Calculated properties

- Cd2STe (Pmn21), at 1 GPa: HSE lowest ω_opt(Γ) (< 0 if imaginary) 33.78 cm⁻¹
- CaMg3Bi2N6 (P1): r²SCAN lowest ω_opt(Γ) (< 0 if imaginary) 97.21 cm⁻¹
- AlP3 (R-3m): GFN1-xTB (tight binding) lowest ω_opt(Γ) (< 0 if imaginary) 136.8 cm⁻¹
- In4SiGeS2Te4 (Amm2), at 1 GPa: HSE average DOS within approximately ±0.4 eV of the Fermi level 0.339 states/eV per atom
- Sc3GeTe2 (Immm): GGA-PBEsol lowest ω_opt(Γ) (< 0 if imaginary) 66.59 cm⁻¹
- L12 TaRh3 (Pm-3m), -3.6% uniaxial strain along [110], other dimensions held: LDA average DOS within approximately ±0.2 eV of the Fermi level 0.490 states/eV per atom, mean magnitude of the group velocity on the Fermi surface 5.684 10⁵ m/s, strain energy Es 35.95 meV/atom, longitudinal stress in uniaxial tension (+) or compression (−) -24.46 GPa
- tantalum titanium nitride TaTiN2 (Pmc21): HSE (remark: doubtful: it includes the strain energy of another functional's geometry) E_f -1.08 eV/atom
- AsRbS2 (Cc), biaxial ε∥ = -1%, (010) plane: r²SCAN lowest ω_opt(Γ) (< 0 if imaginary) 30.37 cm⁻¹, orientationally averaged electronic relative permittivity εr,∞ 3.969, n∞ (orientational average) 1.992
- strontium calcium cadmium iodide SrCaCdI6 (P312): rVV10 calculated band gap Eg 1.99 eV
- Zr-Ag-Al compound ZrAgAl (I4mm): HISS average DOS within approximately ±0.2 eV of the Fermi level 0.327 states/eV per atom, mean magnitude of the group velocity on the Fermi surface 6.102 10⁵ m/s
- V-Pd compound VPd3 (P4/mmm): vdW-DF3-opt2 calculated band gap Eg 0.00 eV
- lutetium aluminum niobium oxide LuAlNb2O8 (Cm): HSE06+BSE (remark: doubtful) binding energy Eb of the lowest-energy direct exciton 0.732 eV, lowest bright exciton energy 4.401 eV, refractive index at 589 nm including excitonic effects 2.111
- L12 Pt3In (Pm-3m): r²SCAN lattice parameter along the a axis 4.014 Å, volumetric mass density 17.97 g/cm^3, average distance from each atom to its closest neighbor 2.838 Å, shortest center-to-vertex distance in the In coordination polyhedron 2.838 Å, distance from indium to the furthest atom in its first coordination sphere 2.838 Å; vs measured: a = 3.99 Å (Cu3Au type), density 18.33 g/cm³ (yixunite)
- BaRhCu2 (R3m): SCAN average DOS within approximately ±0.2 eV of the Fermi level 0.453 states/eV per atom, mean magnitude of the group velocity on the Fermi surface 5.563 10⁵ m/s
- AsF8MgO2V (Cm), using the MgNbVO2F8 cell parameters: HSE06+D3(BJ) calculated min. direct gap 3.926 eV
- Cd2Fe3Si (R-3m): HSE lowest ω_opt(Γ) (< 0 if imaginary) 107.7 cm⁻¹
- Pb2CdSnTe4 (P2/m): SCAN average volume per atom 32.0 Å3/atom
- AgGeNO (Pmc21): GGA-PBEsol direction-averaged hole mass mh (harmonic mean) 0.854 m₀, G_Hill 41.84 GPa, Hill-averaged Young's modulus 105.0 GPa, Γ-point frequency of the computational cell's topmost phonon branch 867.3 cm⁻¹, ν_VRH 0.254, polycrystalline longitudinal sound velocity 4.635 km s⁻¹
- rutile molybdenum dioxide (P42/mnm), sheared by +2.4% between the [110] and [001] axes: SevenNet-l3i5 (machine-learned potential) strain energy Es 0.509 meV/atom, τ 0.740 GPa
- potassium yttrium niobium oxide KY2NbO6 (C2/m): LDA (remark: doubtful: it includes the strain energy of another functional's geometry) E_f -3.38 eV/atom
- lutetium indium telluride LuInTe2 (R3m): r²SCAN (remark: without LO-TO splitting) maximum zone-center phonon frequency (no LO-TO splitting) 141 cm⁻¹
- Pt-Au compound PtAu3 (C2/m), biaxial ε∥ = +2.4%, (001) plane: SG4 mean magnitude of the group velocity on the Fermi surface 7.663 10⁵ m/s, strain energy Es 6.748 meV/atom, direction-averaged in-plane stress σip (positive for tension) 2.738 GPa
- NbIrGa (P-62m): GGA-PBEsol E_f -0.59 eV/atom
- Sr-Cu-Ga compound Sr2CuGa (R3m): HSE average DOS within approximately ±0.2 eV of the Fermi level 0.674 states/eV per atom
- Ga2SSe2 (I41md): TASK effective mass of electrons 0.57 m₀
- Ba3TaNbO8 (R3m): MACE-MPA-0 (machine-learned potential) Γ-point frequency of the computational cell's topmost phonon branch 822.6 cm⁻¹
- Ag3In (P63/mmc), on the lattice of Pd3In: HSEsol+SOC calculated band gap Eg 0.00 eV
- Tl2LiIrCl6 (I4/m): GGA-PBEsol orientationally averaged electronic relative permittivity εr,∞ 4.793, n∞ (orientational average) 2.189
- In6As5Sb (Pmm2): optB88-vdW (remark: doubtful: it includes the strain energy of another functional's geometry) E_f -0.17 eV/atom
- V-Co compound VCo (Cmmm): GGA-PBEsol average DOS within approximately ±0.2 eV of the Fermi level 1.168 states/eV per atom, mean magnitude of the group velocity on the Fermi surface 2.234 10⁵ m/s, spin polarization near the Fermi level -2.38 %, largest local magnetic moment (spin contribution) 0.185 μB
- W-Al compound W3Al2 (P4/mbm), using the Ta3Al2 cell parameters: HISS+SOC average DOS within approximately ±0.2 eV of the Fermi level 0.563 states/eV per atom
- 6H-Ba3O9SrTa2: MACE-MPA-0 (machine-learned potential) average volume per atom 17.0 Å3/atom; vs measured: volume 16.35 Å³/atom (diffraction)